HSE06 hybrid DFT gives La2AgGa3 (space group P3m1) (at 1.5 GPa) a V/N of 23.5 Å3/atom.
LAK gives Al<sub>2</sub>Ru<sub>4</sub>NbTi (space group P4/mmm, No. 123) a V/N of 14.8 Å3/atom.
GFN1-xTB (tight binding) gives B<sub>2</sub>NAs (space group P-4m2, No. 115) (at 7.5 GPa) a V/N of 9.3 Å3/atom.
r2SCAN meta-GGA gives Sc<sub>2</sub>CdO<sub>4</sub> (space group P-42m, No. 111) a V/N of 16.5 Å3/atom.
Experiment gives Ag5Sr (P6/mmm) at ambient pressure a volume of 21.29 Å³/atom (diffraction). r2SCAN meta-GGA predicts that Ag<sub>5</sub>Sr (space group F-43m, No. 216) (at 2 GPa) has a V/N of 20.3 Å3/atom.
PET-OMAD-S (machine-learned potential) gives AuPd<sub>2</sub>Ba (space group R-3m, No. 166) a V/N of 24.0 Å3/atom.
r2SCAN meta-GGA predicts that Yb4Ag3PtSb4 (space group P-43m) has a V/N of 25.1 Å3/atom.
In the lab, CuAlO2 (R-3m) shows a volume of 10.04 Å³/atom (diffraction). r²SCAN+rVV10 predicts that 3R-copper(I) aluminate has a V/N of 9.8 Å3/atom.
PET-OMat-S (machine-learned potential) predicts that AuTi<sub>3</sub>N (space group Pm-3m, No. 221) ((001) in-plane biaxial strain of +1%) has a V/N of 14.3 Å3/atom.
r²SCAN+rVV10 gives Cd<sub>2</sub>Al<sub>4</sub>Ca<sub>3</sub> (space group P-62m, No. 189) a V/N of 23.2 Å3/atom.
SevenNet-l3i5 (machine-learned potential) gives CuRu (space group Pmma, No. 51) a V/N of 13.2 Å3/atom.
Experimentally, AgInS2 (I-42d) has a volume of 24.16 Å³/atom (diffraction). HSE06 hybrid DFT predicts that tetragonal AIS has a V/N of 24.8 Å3/atom.
SevenNet-l3i5 (machine-learned potential) gives Ga<sub>2</sub>Al<sub>2</sub>SrS<sub>7</sub> (space group P-1, No. 2) a V/N of 25.0 Å3/atom.
r2SCAN meta-GGA gives Ba<sub>2</sub>F<sub>2</sub>ClBr (space group P4mm, No. 99) a V/N of 24.4 Å3/atom.
SevenNet-l3i5 (machine-learned potential) predicts that SnAu<sub>2</sub>Zn (space group Pm, No. 6) (remark: doubtful: it relaxed to a cell whose proportions differ from the given one's by over 8%) has a V/N of 20.7 Å3/atom.
r2SCAN meta-GGA predicts that VMn2 (space group C2/m) (remark: doubtful) has a V/N of 14.1 Å3/atom.
SevenNet-0 (machine-learned potential) gives Mo<sub>2</sub>TiSiC<sub>4</sub> (space group P3m1, No. 156) (remark: doubtful: it relaxed to a cell whose proportions differ from the given one's by over 8%) a V/N of 12.3 Å3/atom.
DFT (PBEsol) gives ZnLaMg (space group P-62m, No. 189) a V/N of 24.2 Å3/atom.
PET-MAD-S 1.6 (machine-learned potential) predicts that InLaSe<sub>2</sub> (space group P2<sub>1</sub>, No. 4) has a V/N of 27.8 Å3/atom.
SCAN gives AlAuHf (space group F-43m, No. 216) ((001) in-plane biaxial strain of +0.5%) a V/N of 20.0 Å3/atom.
r2SCAN meta-GGA gives In<sub>3</sub>P<sub>2</sub>As (space group Cm, No. 8) a V/N of 26.6 Å3/atom.
HISS predicts that RhNiMg<sub>4</sub> (space group Cmmm, No. 65) has a V/N of 16.8 Å3/atom.
r2SCAN meta-GGA gives WSr<sub>2</sub>CO<sub>6</sub> (space group P-1, No. 2) a V/N of 12.1 Å3/atom.
PET-OMAD-S (machine-learned potential) gives PtAuCaGe<sub>2</sub> (space group I-4m2, No. 119) a V/N of 19.2 Å3/atom.
HSE06 hybrid DFT predicts that thorium nitride fluoride (space group R-3m, No. 166) has a V/N of 15.6 Å3/atom.
PBEsol+D3(BJ) predicts that KCdP (space group P-6m2) has a V/N of 25.9 Å3/atom.
DFT-LDA predicts that NbTa2C2 (space group R-3m) has a V/N of 12.5 Å3/atom.
r2SCAN meta-GGA gives PbGeSnSSe2 (space group Amm2) a V/N of 26.5 Å3/atom.
Experimentally, In2S3 (R-3c) at ambient pressure has a volume of 21.83 Å³/atom (diffraction). DFT-LDA predicts that corundum-type indium sulphide (at 4 GPa) has a V/N of 20.6 Å3/atom.
HSE06 hybrid DFT predicts that Y<sub>2</sub>NO (space group R-3m, No. 166) has a V/N of 14.1 Å3/atom.
r²SCAN+D3(BJ) predicts that NbSe2I2 (space group C2/m) has a V/N of 30.3 Å3/atom.
PBEsol+U gives AlCdMnAgO<sub>4</sub> (space group I-4, No. 82) a V/N of 13.6 Å3/atom.